Simulation summary

When the tetragonal Pb2CdSnTe4(110) surface in P4mm (6.3 Å film) is calculated with HSE, the theoretical direct band gap is 1.037 eV.

When MgTe in R-3m is calculated with evGW0@r2SCAN, the theoretical direct band gap is 3.738 eV. Experimentally, MgTe (F-43m) has a band gap of 3.5 eV (quoted in the Experimental column of Table 1).

When the trigonal GaAl3N2P2(11-20) surface in P3m1 (5.2 Å film) is calculated with GAM, the theoretical direct band gap is 1.538 eV.

We ran HISS+SOC on a film, in (10-10) orientation, of BaO (barium monoxide) (about 8 Å thick) and found that its theoretical direct band gap is 3.209 eV.

When the trigonal InAlAsSb(11-20) surface in P3m1 (4.3 Å film) is calculated with HSE, the theoretical direct band gap is 2.316 eV.

When the orthorhombic CsLiI2(001) surface in Immm (8.6 Å film) is calculated with r²SCAN, the theoretical direct band gap is 4.156 eV.

We ran HSE06+D3 on a sheet of HfTiS2Se2 in C2/m (4 layers) and found that its theoretical direct band gap is 0.705 eV.

We ran HSE on the orthorhombic SrO3(010) surface in Aea2 (12.9 Å film) and found that its theoretical direct band gap is 4.432 eV.

We ran HSE on the monoclinic Pb2STe(001) surface in C2/m (21.5 Å film) and found that its theoretical direct band gap is 0.936 eV.

When an ultrathin sheet of rhombohedral In2ZrI6 in R-3 (3 layers) is calculated with LDA, the theoretical direct band gap is 1.312 eV.

We ran vdW-DF-C09 on the orthorhombic BaScAgS2Se(110) surface in Cmcm (7.7 Å film) and found that its theoretical direct band gap is 1.995 eV.

When an ultrathin sheet of monoclinic HfSnSe4 in P21/m (2 layers) is calculated with HSE06+D3, the theoretical direct band gap is 1.751 eV.

We ran GGA-PBEsol on the orthorhombic ZrTaN3(100) surface in Pnma (11.4 Å film) and found that its theoretical direct band gap is 0.286 eV.

We ran MS0 on the monoclinic MgCuInTe3(010) surface in Cm (4.4 Å film) and found that its theoretical direct band gap is 1.594 eV.

When a sheet of Si2Te2I in P-1 (2 layers) is calculated with HSE12, the theoretical direct band gap is 2.812 eV.

We ran r²SCAN on the (110) surface of K2NiF6 in Fm-3m (11.4 Å film) and found that its theoretical direct band gap is 2.225 eV.